Computed values

DFT-PBEsol run on ordered GaSe0.75S0.25, sheet finished: calculated smallest direct gap = 2.254 eV
DFT-PBE run on Nb2SiC in No. 123, (001) in-plane biaxial strain of -2% finished: density of states within about 0.2 eV of the Fermi level = 0.508 states/eV per atom, mean Fermi velocity = 5.845 10⁵ m/s, energy relative to the unstrained cell = 18.71 meV/atom, mean in-plane stress, positive in tension = -11.00 GPa
DFT-PBEsol run on RuCo5 in C2/m finished: net magnetic moment = 1.3 μB per atom
AM05 run on Ca3CdF8 in No. 65 finished: calculated band gap = 5.2 eV
rev-vdW-DF2 run on B2NSb in No. 187 finished: volume = 15 Å³ per atom
rigid-ion Morse (force field) run on ZrSiO4 in No. 65 (remark: without LO-TO splitting) finished: highest zone-center phonon frequency = 978 cm⁻¹ [experimental value: ZrSiO4 (zircon, tetragonal, I41/amd): highest zone-centre phonon = 1008 cm⁻¹ (Raman spectroscopy)]
vdW-DF-cx run on ordered W0.5Mo0.5N in No. 25, +1.5% axial strain along [100] at fixed cross-section finished: density of states within about 0.2 eV of the Fermi level = 0.531 states/eV per atom, mean Fermi velocity = 5.401 10⁵ m/s, energy relative to the unstrained cell = 4.689 meV/atom, uniaxial stress, positive in tension = 9.342 GPa
DFT-PBEsol run on Mg4SSe3 in Pm, -3.6% uniaxial strain along [001], other dimensions held finished: mean distance to the nearest neighbour = 2.478 Å, shortest distance from Se to its first shell of neighbours = 2.519 Å, longest distance from Se to its first shell of neighbours = 2.555 Å
DFT-PBEsol run on LaLuO3 in P3m1 (remark: doubtful: it includes the strain energy of another functional's geometry) finished: formation energy = -3.4 eV per atom
DFT-PBEsol run on Hf3Ti2Ge3 in No. 193 finished: density of states within about 0.4 eV of the Fermi level = 0.553 states/eV per atom
DFT-PBE run on Li2GeO3 in No. 36, (010) in-plane biaxial strain of +0.5% finished: lowest optical phonon at the zone centre (negative if imaginary) = 149.8 cm⁻¹
RPBE run on Cr3Si-type Ti3Hg finished: density of states within about 0.2 eV of the Fermi level = 0.855 states/eV per atom
DFT-r2SCAN run on Zr2N2O in No. 139 (remark: doubtful) finished: mean electron effective mass = 0.37 electron masses
rev-vdW-DF2 run on SnMoCl4 in No. 10 finished: formation energy = -0.8 eV per atom
PBE+D3(BJ) run on Bi2Se3 in Pnma, +2% biaxial strain in the (100) plane finished: calculated smallest direct gap = 0.941 eV [experimental value: unstrained Bi2Se3 (tetradymite type, R-3m): band gap = 0.28 eV]
CHGNet 0.3.0+D3(BJ) (machine-learned potential) run on AlBNP in No. 187, +1% uniaxial strain parallel to [11-20] finished: energy relative to the unstrained cell = 0.754 meV/atom, uniaxial stress, positive in tension = 1.562 GPa
DFT-PBE run on K2TaNbS6 in No. 123 finished: density of states within about 0.2 eV of the Fermi level = 0.338 states/eV per atom, energy relative to the Pmm2 structure = 18.45 meV/atom
rev-vdW-DF2 run on Ge2As2Te5 in No. 164, 1.5 GPa finished: lattice constant a = 4.121 Å, lattice constant c = 16.38 Å, density = 6.431 g/cm³, mean distance to the nearest neighbour = 2.897 Å, shortest distance from As to its first shell of neighbours = 2.847 Å, longest distance from As to its first shell of neighbours = 3.006 Å [experimental value: Ge2As2Te5 (trigonal, P-3m1) at ambient pressure: a = 4.084, c = 17.01 Å, density = 6.3 g/cm³ (X-ray density)]
revPBE run on Fe4Pd2AlBi in R3m finished: volume = 15 Å³ per atom
SevenNet-l3i5 (machine-learned potential) run on SrHfP2 in No. 166 finished: shear modulus (Hill average) = 43.10 GPa, Young's modulus (Hill average) = 110.1 GPa, elastic constant C11 = 138.8 GPa, elastic constant C12 = 48.68 GPa, elastic constant C13 = 60.13 GPa, elastic constant C33 = 124.8 GPa
DFT-PBE run on CaFeOS in No. 47 finished: volume = 17 Å³ per atom [experimental value: CaFeOS (P63mc): volume = 17.29 Å³/atom (293 K, diffraction)]
DFT (LDA) run on calcite CaCO3 in No. 167 finished: volume = 12 Å³ per atom [experimental value: volume = 12.26 Å³/atom (diffraction)]
MS2 run on ordered ZnS0.5Se0.5 in No. 156 finished: hole mass (harmonic mean over directions) = 0.417 m_e
PET-OMat-S (machine-learned potential) run on ordered Si0.5Sn0.5 in No. 166 (remark: without LO-TO splitting) finished: highest zone-center phonon frequency = 435 cm⁻¹
DFT-PBE run on In2B4N5As in No. 8 (remark: doubtful: it includes the strain energy of another functional's geometry) finished: formation energy = -0.4 eV per atom
DFT-r2SCAN run on ZrSiC2 in No. 186 (remark: doubtful: it includes the strain energy of another functional's geometry) finished: formation energy = -0.1 eV per atom
DFT-PBEsol run on InBi in No. 216 finished: shear modulus (Hill average) = 14.28 GPa, Young's modulus (Hill average) = 37.81 GPa, Poisson's ratio (Hill average) = 0.323, longitudinal speed of sound in a polycrystal = 2.780 km/s, transverse speed of sound in a polycrystal = 1.421 km/s, elastic Debye temperature = 141.0 K [experimental value: InBi (B10 tetragonal, P4/nmm): Debye temperature = 140 K (calorimetric, low-temperature limit)]
DFT-r2SCAN run on TaWS4, sheet, biaxial strain ε_∥ = +3.6% finished: work function = 6.1 eV
DFT-PBEsol run on Mo3Ru6Co in P3m1, -0.75% biaxial strain in the (0001) plane finished: strain normal to the (0001) plane = 0.513 %
DFT-PBE run on CuBiS2 in Pnma, -1.5% uniaxial strain along [100] finished: longest distance from Bi to its first shell of neighbours = 2.694 Å, mean transverse strain = 0.399 %
PW91 run on Sn3GeO8 in Pmm2 finished: calculated band gap = 0.6 eV
DFT-r2SCAN run on TaW in No. 65 finished: bulk modulus = 255 GPa